Computed values

| compound | symmetry | case | experimental value | theory | remark | result |
|---|---|---|---|---|---|---|
| orthorhombic TiRhPtAu | Pmmm, #47 | on the lattice of ZrRhPtAu | - | r2SCAN+SOC | - | calculated E$_{gap}$ 0.00 eV |
| triclinic Ga$_{6}$N$_{2}$P$_{2}$SbAs | P1, #1 | - | - | vdW-DF3-opt2 | - | DOS within ~0.4 eV of E$_{F}$ 0.066 states/eV per atom |
| orthorhombic FeIr$_{5}$ | Cmmm, #65 | +1.2% uniaxial strain along [100] | - | PBEsol | - | DOS within ~0.4 eV of E$_{F}$ 1.077 states/eV per atom; frequency of the highest optical mode at Γ in the computed cell 220.4 cm^-1; maximum atom-resolved spin moment 2.132 μ_B; elastic strain energy 2.384 meV per atom; uniaxial stress (tension positive) 4.750 GPa |
| orthorhombic Lu$_{2}$Pt$_{2}$Al | Immm, #71 | on the lattice of Lu2Ni2Al | - | r2SCAN | - | average distance from each atom to its closest neighbor 2.595 Å; mean Pt-site bond distance (CN = 10) 2.738 Å |
| Ca3SeC3 | Cmmm | - | - | PBEsol | - | calculated min. direct gap 0.438 eV |
| In4Al3P6Bi | Cm | - | - | r2SCAN | - | atomic volume 24.8 Å3/atom |
| trigonal Ba$_{3}$OS$_{2}$ | P$\bar{3}$m1, #164 | +1.6% uniaxial strain along [1-100] | - | mBEEF | - | elastic strain energy 0.634 meV per atom; uniaxial stress (tension positive) 0.500 GPa |
| Sc6AsP2Se3 | C2/m | - | - | PET-MAD-S 1.6 (machine-learned potential) | - | atomic volume 19.8 Å3/atom |
| rhombohedral erbium oxyfluoride | R$\bar{3}$m, #166 | - | - | r2SCAN0 | - | magnetization M 1.00 μB per atom |
| indium(III) antimonide-I | - | +2.4% uniaxial strain along [001], other dimensions held | - | PET-OMat-S (machine-learned potential) | - | elastic strain energy 3.065 meV per atom; uniaxial stress (tension positive) 1.117 GPa |
| orthorhombic sulphur dioxide | P2$_{1}$2$_{1}$2$_{1}$, #19 | - | SO2 (Aea2): volume 18.45 Å³/atom (143 K, diffraction) | vdW-DF-C09 | - | atomic volume 15.1 Å3/atom |
| cubic Hf$_{3}$TiRh$_{4}$P$_{4}$ | P$\bar{4}$3m, #215 | - | - | EV93 | - | calculated min. direct gap 1.142 eV |
| wurtzite indium(III) arsenide | P6$_{3}$mc, #186 | - | InAs (F-43m): volume 27.79 Å³/atom (diffraction) | PET-MAD-S 1.6 (machine-learned potential) | - | atomic volume 28.4 Å3/atom |
| tetragonal K$_{2}$TeBr$_{4}$I$_{2}$ | I4/m, #87 | -1.5% biaxial strain in the (001) plane | - | r2SCAN | - | out-of-plane strain normal to (001) 1.169 % |
| tetragonal ZnAl$_{2}$SnN$_{4}$ | I$\bar{4}$, #82 | - | - | LDA | - | atomic volume 11.5 Å3/atom |
| cubic Sr$_{2}$Ir | Fm$\bar{3}$m, #225 | - | - | PBEsol | - | elastic constant C$_{44}$ 9.68 GPa; Hill-averaged Poisson ratio 0.319; aggregate compressional wave velocity V$_{P}$ 3.122 km s⁻¹; isotropic aggregate V$_{S}$ 1.608 km s⁻¹; elastic Debye temperature θ$_{D}$ 172.2 K |
| tetragonal Pt$_{2}$AuCu | P4mm, #99 | - | - | r2SCAN-L | - | DOS within ~0.2 eV of E$_{F}$ 0.850 states/eV per atom; mean carrier speed at the Fermi energy 4.135 10⁵ m/s |
| rhombohedral Sr$_{2}$SbBr | R$\bar{3}$m, #166 | - | - | PET-OMAD-S (machine-learned potential) | - | G$_{Hill}$ 15.55 GPa; VRH Young's modulus 38.51 GPa; elastic constant C$_{11}$ 48.24 GPa; elastic constant C$_{12}$ 18.46 GPa; elastic constant C$_{13}$ 14.03 GPa; elastic constant C$_{33}$ 35.31 GPa |
| orthorhombic La$_{3}$Sc$_{2}$P$_{4}$As | Immm, #71 | - | - | HSE06 | - | calculated E$_{gap}$ 0.00 eV |
| IrAlF6 | R-3 | - | - | HSE06 | - | bulk modulus B$_{0}$ 44 GPa |
| triclinic Si$_{4}$S$_{7}$O | P1, #1 | - | - | HSE06 | - | calculated E$_{gap}$ 3.61 eV |
| orthorhombic Rb$_{2}$InGaH$_{4}$ | Amm2, #38 | - | - | PET-OMAD-S+D3(BJ) (machine-learned potential) | without LO-TO splitting | highest phonon wavenumber at q = 0 (without LO–TO splitting) 1597 cm^-1 |
| monoclinic Rb$_{2}$OsO$_{2}$F$_{4}$ | C2/m, #12 | +0.75% shear strain between [010] and [100] | - | r2SCAN | - | calculated min. direct gap 1.658 eV |
| trigonal germanium ditelluride | P$\bar{3}$m1, #164 | on the lattice of PtTe2 | - | WC | - | minimum optical phonon frequency ω$_{min}$ at the Γ point (imaginary modes negative) 137.2 cm^-1 |
| Ag2GaAlSe4 | I-42m | - | - | HSE06 | - | atomic volume 24.9 Å3/atom |
| tetragonal SrAcAlO$_{4}$ | I4mm, #107 | - | - | r2SCAN | - | static ε$_{r}$ 18.1 |
| hexagonal Ti$_{6}$PtTe$_{2}$ | P$\bar{6}$2m, #189 | - | - | r2SCAN | - | DOS within ~0.2 eV of E$_{F}$ 0.623 states/eV per atom |
| monoclinic KNaYScTe$_{4}$ | P2/m, #10 | - | - | r2SCAN | - | a 7.577 Å; unit-cell edge length b 4.378 Å; lattice constant c 8.289 Å; density 4.481 g cm⁻³; average distance from each atom to its closest neighbor 3.106 Å; β angle of the conventional unit cell 107.8 deg |
| cubic Ba$_{2}$SrNa | F$\bar{4}$3m, #216 | - | - | AM05+SOC | doubtful | mean carrier speed at the Fermi energy 2.380 10⁵ m/s |
| trigonal YScInN$_{3}$ | P3m1, #156 | -2% biaxial strain in the (0001) plane | - | HSE06 | - | calculated min. direct gap 2.962 eV |
| Sc2N | R-3m | - | - | PET-OMat-S (machine-learned potential) | - | atomic volume 16.2 Å3/atom |
| tetragonal CoNiCd$_{2}$ | P4/mmm, #123 | - | - | PBEsol | doubtful | magnetization M 0.26 μB per atom |